GaSb / PW91 (remark: doubtful: it includes the strain energy of another functional's geometry) / E_f: -0.2 eV atom⁻¹; vs lab value: formation enthalpy = -41.9 kJ/mol
In6Te3Se2S, sheet / r2SCAN+D3(BJ) (remark: doubtful) / electron affinity χ: 4.1 eV
YMnSi(100) (P4/nmm), 9.7 Å thick / PBEsol / DOS near E_F (about ±0.2 eV): 0.840 states/eV per atom / spin polarisation near the Fermi level: -7.98 % / max. atomic spin moment m_s: 2.135 Bohr magnetons
ordered GeS0.2Te0.8(010) (Cm), 6.1 Å thick / r2SCAN (remark: doubtful) / calculated minimum direct band gap: 0.636 eV
ZrSeTe (P3m1), free-standing 2D crystal, 4 ML / LDA / calculated energy gap: 0.0 eV
TiCu2 (Cmcm), (001) surface, 6.5 Å film / PET-OMAD-S (machine-learned potential) / E_surf: 1.7 J/m²
InBPAs(11-20) (P3m1), 3.7 Å thick / PBEsol+D3(BJ) / ionisation energy: 5.4 eV
2H-TaS2 (P63/mmc) / r2SCAN / DOS near E_F (about ±0.2 eV): 0.723 states/eV per atom
Pb4MoWO10 (Cm) / PBEsol / orientationally averaged effective hole mass (harmonic average): 2.397 m0
PbCa2F6(10-10) (P-3m1), 6.8 Å thick / PBEsol+D3(BJ) / calculated energy gap: 4.7 eV
hexagonal close-packed Zr(11-20), 8.0 Å thick / LDA / work function φ: 3.4 eV; vs lab value: Zr (P63/mmc): work function = 4.05 eV (thermionic)
IrCo2Ni3Al6 (I4/mmm), neutral Al_Ni (14-fold site), 24-atom supercell / LAK (remark: doubtful) / total spin magnetic moment of the cell: 5.661 Bohr magnetons / max. atomic spin moment m_s: 1.268 Bohr magnetons